Formula, Space group, System, Method, Volume [Å³ per atom], experiment
Al2ZnN, Cmcm, -, PET-OMat-S (machine-learned potential), 12.3, -
Sn₂NiP₃, Cm, -, SCAN, 21.8, -
RuTa₇, I4/mmm, -, PET-OMat-S (machine-learned potential), 17.6, -
Fe4IrAl5, P4/mmm, -1.6% biaxial strain in the (001) plane, GGA-PBEsol, 11.7, -
CuSb₂PtO₆, R3, -, GGA-PBEsol, 12.7, -
V₃TaTi₂C₄, P3̄m1, at 12 GPa, r²SCAN, 11.0, -
Pt₂Fe, I4₁/amd, spins ferromagnetic, HSE, 14.5, -
Ir2Al3, P63/mmc, at 6 GPa, r²SCAN, 15.8, -
Hf₆CN₂, P3̄1m, -0.5% biaxial strain in the (10-10) plane, r²SCAN+SOC, 15.6, -
ZrTaSe2Te2, P-3m1, -, HSE06+D3(BJ), 23.8, -
SnGe, C2/m, -1.6% biaxial strain in the (001) plane, GFN1-xTB (tight binding), 27.8, -
AlLuC, Cmcm, -, GGA-PBEsol, 15.0, -
Hf2Ni3Cu3, R32, -, AM05, 13.1, -
AuSbO2, R-3m, -1% biaxial strain in the (0001) plane, r²SCAN, 17.0, -
Zn₄CdS₂Se₃, Imm2, -, PET-OMat-S (machine-learned potential), 23.4, -
Cu₃PtY₂La₂, Pmm2, Pmm2 order with 75% unlike pairs, r²SCAN, 23.5, -
CO₂, P4₂/mnm, at 1.5 GPa, SevenNet-l3i5+D3(BJ) (machine-learned potential), 12.7, "CO2 (Pa-3) at ambient pressure: volume = 14.82 Å³/atom (150 K, diffraction)"
Cr3Ir, Pm-3n, -, DFT-LDA, 11.8, volume = 12.85 Å³/atom (diffraction)
NiPt₂Hf₃Ge₃, P3m1, -, PET-OMat-S+D3(BJ) (machine-learned potential), 18.2, -
PtCu₆Rh, P6̄m2, -, r²SCAN, 12.3, -
MnBa₂TeO₆, P4/mmm, P4/mmm order with 33% unlike pairs, r²SCAN, 13.9, MnBa2TeO6 (Fm-3m): volume = 13.91 Å³/atom (diffraction)
W, I4/mmm, -, BLYP, 17.1, "W (Im-3m): volume = 15.85 Å³/atom (298 K, diffraction)"
MoSrSe₃, Pm3̄m, -, GGA-PBEsol, 24.3, -
BiBa₄O₆, R3̄c, -, MACE-MPA-0 (machine-learned potential), 19.8, -